## Sn7S2Se2Te3 (space group C2/m)
GGA-PBEsol results
volume: 27.5 Å3/atom

## W13Ta3 (space group Amm2)
PET-OMAD-S (machine-learned potential) results
volume: 16.0 Å3/atom

## CdTaNi2 (space group P4/mmm)
HSEsol results
volume: 14.5 Å3/atom

## Ga2Pt2ScIn (space group P-3m1), at a pressure of 5 GPa
MS-PBEl results
remark: doubtful: the cell may not be fully relaxed
volume: 16.6 Å3/atom

## MgSc2CSn (space group P4/mmm)
BLYP results
volume: 18.9 Å3/atom

## chalcopyrite InAuTe2
r2SCAN+D3(BJ)-ATM results
volume: 32.9 Å3/atom

## Sc2O3 (space group R-3c)
rigid-ion Morse (force field) results
volume: 11.7 Å3/atom
observed: Sc2O3 (Ia-3): volume = 11.96 Å³/atom (diffraction)

## SnTeSe (space group P3m1)
r2SCAN+D3(BJ) results
volume: 29.1 Å3/atom

## AlFe2Ge (space group Pmmm), P4/mmm ordering, 33% unlike pairs
GGA-PBEsol results
volume: 11.4 Å3/atom

## Hg2Cd4S5Se (space group P3m1)
GGA-PBEsol results
volume: 25.6 Å3/atom

## NbMoWReSe8 (space group Pmm2), -0.75% biaxial strain in the (010) plane
GFN1-xTB (tight binding) results
volume: 18.1 Å3/atom

## Co2ZrSb2 (space group P-3m1), at a pressure of 3 GPa
vdW-DF3-opt2 results
volume: 17.8 Å3/atom

## Ru2TaZrBa4O12 (space group R-3m), ε_biax = -0.5% in the (0001) plane
GGA-PBEsol results
volume: 13.9 Å3/atom

## MgUSr2O6 (space group Fm-3m)
r²SCAN results
volume: 13.9 Å3/atom

## Zn3Hg2MgTe6 (space group Pmm2)
r²SCAN results
volume: 31.6 Å3/atom

## OCl2 (space group I41/amd)
PET-OMAD-S+D3(BJ) (machine-learned potential) results
volume: 19.0 Å3/atom